First-principles data

| crystal | symmetry | system | theory | remark | result | experimental value |
|---|---|---|---|---|---|---|
| RuIrNiSi6 (ruthenium iridium nickel silicide) | Imm2 | (100) slab, t_film = 7.8 Å | GGA-PBEsol | - | surface energy 1.52 J/m2 | - |
| SiSSe | P3m1 | - | optB88-vdW | - | volume 20.3 Å³/atom | - |
| In2AlGaAs3Sb | Pmm2 | - | GGA-PBEsol | - | lattice constant a 4.237 Å; lattice constant b 8.440 Å; lattice constant c 5.997 Å | - |
| Zn3Cd2HgS6 (zinc cadmium mercury sulfide) | P1 | - | PET-OMat-S (machine-learned potential) | - | shear modulus (Hill average) 23.04 GPa; Young's modulus (Hill average) 61.15 GPa; highest zone-centre vibration of the computed cell 305.5 cm⁻¹; energy of mixing from ZnHgS2 and ZnCdS2 in the Cm structure 0.459 meV/atom; Poisson's ratio (Hill average) 0.327; longitudinal speed of sound in a polycrystal 4.288 km/s | - |
| NiGa2S4 (nickel gallium sulfide) | P-3m1 | freestanding sheet, 1L | r²SCAN | not the ground state | net magnetic moment 0.29 μB/atom | - |
| β-GaSe | P6_3/mmc | freestanding sheet, 3-layer stack | HSE06@PBE | - | electron affinity 3.68 eV | GaSe (phase not stated): electron affinity = 3.35 eV |
| Zr2SSeTe2 | P3m1 | - | PBE+D3(BJ) | - | lattice constant a 3.737 Å; lattice constant c 12.97 Å | - |
| WMoS3Se | Cm | freestanding sheet, 1L | r²SCAN | - | hole mass (harmonic mean over directions) 0.514 m_e | - |
| PbGeSi6C6Sn2 | Pm | - | AM05 | doubtful: it includes the strain energy of another functional's geometry | energy of mixing from GeSi3C3Sn and PbSi3C3Sn in the Pm structure 12.71 meV/atom | - |
| 3R-WS2 | - | freestanding sheet, 1L | HSE06@PBE | - | electron affinity 3.53 eV | - |
| LaTe3 (lanthanum telluride) | - | substitutional antimony on the tellurium site (4-fold site) in a sheet, sublattice concentration 1/24 | GGA-PBEsol | doubtful: a label or description may not fit the structure that was computed | mean distance from the doped site to its 4 nearest neighbours 2.975 Å | - |
| Te4TiGeO12 | P-1 | - | SevenNet-0 (machine-learned potential) | - | volume 16.5 Å³/atom | - |
| Pb6SeS5 | C2/m | - | GGA-PBE | without LO-TO splitting | highest zone-center phonon frequency 213 cm-1 | - |
| wurtzite AlSb | - | (10-10) slab, t_film = 7.5 Å | SCAN | doubtful: it includes the strain energy of another functional's geometry | surface energy 0.60 J/m2 | - |
| Pb2SnSe3 | P-3m1 | - | GGA-PBEsol | - | calculated band gap 0.00 eV | Pb2SnSe3 (alloy, Fm-3m): band gap = 0.1 eV (film, doped, 2 K, infrared Landau-level magneto-spectroscopy) |
| Sn4S5Se3 | P1 | - | r2SCAN+D3(BJ) | - | calculated widest gap near the Fermi level 0.927 eV; calculated gap between filled and empty levels 0.927 eV | SnS1.25Se0.75 (alloy, P-3m1): optical gap = 1.71 eV (300 K, piezoreflectance) |
| Ga10PN5As4 | Pm | - | GGA-PBE | - | formation energy -0.10 eV/atom | - |
| hexagonal Gd2O3 | - | (0001) slab, t_film = 11.7 Å | r²SCAN | doubtful: it includes the strain energy of another functional's geometry | surface energy 0.88 J/m2 | - |
| GaAl2NAs2 | Imm2 | (100) slab, t_film = 3.8 Å | GGA-PBE | - | surface energy 0.41 J/m2 | - |
| SnF2 (tin fluoride) | P4_12_12 | - | r2SCAN+rVV10 | - | formation energy -2.43 eV/atom | SnF2 (monoclinic, C2/c): formation enthalpy = -649 kJ/mol, or -2.24 eV/atom |
| MnCo3 intermetallic | P4/mmm | - | GGA-PBEsol | - | net magnetic moment 2.03 μB/atom | Co0.75Mn0.25 (alloy, Fm-3m): saturation moment per atom = 0.5 μB (magnetisation) |
| Ga3AlP4 (gallium aluminum phosphide) | P-4m2 | substitutional silicon on the phosphorus site (next to 4 Ga), sublattice concentration 1/16 | PBE+D3 | - | calculated widest gap near the Fermi level 1.341 eV; calculated gap between filled and empty levels 0.000 eV | - |
| BaPbS2 (barium lead sulfide) | R-3m | (11-20) slab, t_film = 8.7 Å | HSE06@PBE | - | electron affinity 1.72 eV | - |
| In2SbBi | - | (11-20) slab, roughly 7 Å in thickness, corresponding to a {110} face of the cubic parent | rSCAN | - | calculated band gap 0.37 eV | - |